DFT results

crystal & space group & case & method & remark & result & experiment \\
\hline
NiCuAl2 & P4/mmm & - & DFT (LDA) & - & electronic DOS in a window of about ±0.2 eV centered on the Fermi energy 0.228 states/eV per atom & - \\
CuIn$_{2}$PS$_{2}$(100) slab & I$\bar{4}$m2 & 4.0 Å slab & PBE+D3(BJ) & - & IP 4.92 eV & - \\
GaInSSe & R3m & - & hybrid DFT (HSE06) & - & calculated VBM–CBM gap 1.25 eV & - \\
Ge$_{2}$O$_{8}$SiSn & Imm2 & - & MACE-MPA-0 (machine-learned potential) & - & B$_{0}$ 211 GPa & - \\
MoS$_{2}$Se$_{2}$W & - & isolated sheet & DFT-PBE & doubtful & electron affinity 4.23 eV & - \\
zircon (ZrSiO$_{4}$) & - & (110) surface, 4.7 Å slab & HSE06@PBE & - & calculated VBM–CBM gap 5.91 eV & bulk ZrSiO4 (body-centred tetragonal, I41/amd): band gap 6.5 eV (approximate) \\
HgMgS$_{5}$Zn$_{3}$ & Cm & neutral S-site vacancy (next to 4 Zn), 30-atom supercell, referenced to the pure elements & SevenNet-l3i5 (machine-learned potential) & - & E$_{f}$ 3.73 eV & - \\
lanthanum oxyiodide & P4/nmm & - & PBE+D3(BJ) & - & volume per atom 25.7 Å^3/atom & volume 26.12 Å³/atom (diffraction) \\
CrFeRh$_{2}$ & Pmmm & - & MACE-MPA-0 (machine-learned potential) & - & B$_{0}$ 181 GPa & - \\
titanium arsenide(11$\bar{2}$0) slab & P6$_{3}$/mmc & 7.2 Å slab & DFT-PBE & doubtful: it includes the strain energy of another functional's geometry & surface energy per unit area 1.35 J/m² & - \\
TaWMoP3 & P3m1 & - & DFT-PBEsol & - & cell length a 3.231 angstrom; unit-cell parameter c 9.687 angstrom & - \\
In3Ga2Al3P7N & Cm & - & DFT-PBEsol & - & volume per atom 20.6 Å^3/atom & - \\